Calculated properties

tetragonal Tl2SeBr6 (I4/m, tetragonal) was studied in r2SCAN+rVV10, where its calculated least direct gap equals 2.11 eV and its calculated band gap with spin-orbit coupling equals 1.77 eV.
triclinic IrV2S6 (iridium vanadium sulfide) (P-1, triclinic) was studied in HSE, where its calculated least direct gap equals 1.31 eV and its calculated band gap with spin-orbit coupling equals 1.27 eV.
Within HSE, CuNiPtO4 (Imma) is found to have a calculated least direct gap of 1.39 eV.
Within HSE, C15H19CoO (P-1) is found to have a calculated least direct gap of 3.88 eV and a calculated band gap with spin-orbit coupling of 3.86 eV.
Within HSE, orthorhombic K2NaTlP2 (potassium sodium thallium phosphide) (Ibam, orthorhombic) is found to have a calculated least direct gap of 1.37 eV, a calculated band gap with spin-orbit coupling of 1.37 eV and a calculated least direct gap with spin-orbit coupling of 1.37 eV.
Within HSE, hexagonal Cs2TcH9 (cesium technetium hydride) (P-62m, hexagonal) is found to have a calculated least direct gap of 5.82 eV and a calculated band gap with spin-orbit coupling of 5.71 eV.
Experiment gives BaO (Fm-3m) a band gap of 3.95 eV. Experiment gives BaO (NaCl type, Fm-3m) a smallest direct gap of 3.98 eV (single crystal, 2 K, direct gap at X point). NiAs-type BaO (P63/mmc) was studied in GW (G₀W₀@r2SCAN), where its calculated least direct gap equals 4.22 eV, its quasiparticle weight at valence top equals 0.75, its quasiparticle weight at conduction bottom equals 0.84, its calculated band gap with spin-orbit coupling equals 4.13 eV and its calculated least direct gap with spin-orbit coupling equals 4.19 eV.
CoInZrS3 (Cmcm) was studied in HSE, where its calculated least direct gap equals 1.22 eV.
cubic Ba2PmSbO6 (Fm-3m, cubic) was studied in HSE (remark: 4f levels left out), where its calculated least direct gap equals 5.72 eV, its calculated band gap with spin-orbit coupling equals 5.72 eV and its calculated least direct gap with spin-orbit coupling equals 5.72 eV.
As measured, SrZnSnSe4 (orthorhombic) has a band gap of 2.14 eV. Within HSE, orthorhombic SrZnSnSe4 (strontium zinc tin selenide) (Ama2, orthorhombic) is found to have a calculated least direct gap of 2.70 eV, a calculated band gap with spin-orbit coupling of 2.58 eV and a calculated least direct gap with spin-orbit coupling of 2.58 eV.
Experimentally, SiC (3C, F-43m) has a smallest direct gap of 6.0 eV (298 K). Within GW (G₀W₀@r2SCAN), 19H-SiC is found to have a calculated least direct gap of 4.48 eV, a quasiparticle weight at valence top of 0.80 and a quasiparticle weight at conduction bottom of 0.83.
Within r2SCAN+rVV10, triclinic C13H10F2N2O3 (P-1, triclinic) is found to have a calculated least direct gap of 3.45 eV.
Within HSE, orthorhombic MgScVS4 (magnesium scandium vanadium sulfide) (Imma, orthorhombic) is found to have a calculated least direct gap of 1.93 eV.
Within HSE, TlBa2Cu2CmO7 (Pmm2) is found to have a calculated least direct gap of 2.17 eV.
monoclinic Ra2ReF8 (radium rhenium fluoride) (C2/m, monoclinic) was studied in HSE, where its calculated least direct gap equals 5.11 eV.
orthorhombic LiVO(PO4)·2H2O (Cmce, orthorhombic) was studied in HSE, where its calculated least direct gap equals 4.11 eV.
Within r²SCAN, monoclinic Sr2SnO2S2 (C2/m, monoclinic) is found to have a calculated least direct gap of 3.02 eV and a calculated band gap with spin-orbit coupling of 2.92 eV.
Within HSE, monoclinic RbAmGeS4 (P21, monoclinic) is found to have a calculated least direct gap of 2.04 eV.
Within HSE, monoclinic Ag2HgRhF8 (silver mercury rhodium fluoride) (P2/m, monoclinic) is found to have a calculated least direct gap of 0.30 eV.
tetragonal CsRbK2OI2 (I4mm, tetragonal) was studied in HSE, where its calculated least direct gap equals 2.57 eV, its calculated band gap with spin-orbit coupling equals 2.56 eV and its calculated least direct gap with spin-orbit coupling equals 2.56 eV.
Nb2CoIrGe2 (Pm) was studied in HSE, where its calculated least direct gap equals 1.47 eV, its calculated band gap with spin-orbit coupling equals 1.38 eV and its calculated least direct gap with spin-orbit coupling equals 1.40 eV.
Within HSE, monoclinic Na2MgZn2Se4 (sodium magnesium zinc selenide) (C2/m, monoclinic) is found to have a calculated least direct gap of 2.55 eV and a calculated band gap with spin-orbit coupling of 2.42 eV.
orthorhombic Rb2LiPuBr5 (rubidium lithium plutonium bromide) (Cmc21, orthorhombic) was studied in HSE, where its calculated least direct gap equals 1.12 eV.
triclinic C9H14N2O2 (P-1, triclinic) was studied in HSE, where its calculated least direct gap equals 6.00 eV and its calculated band gap with spin-orbit coupling equals 5.93 eV.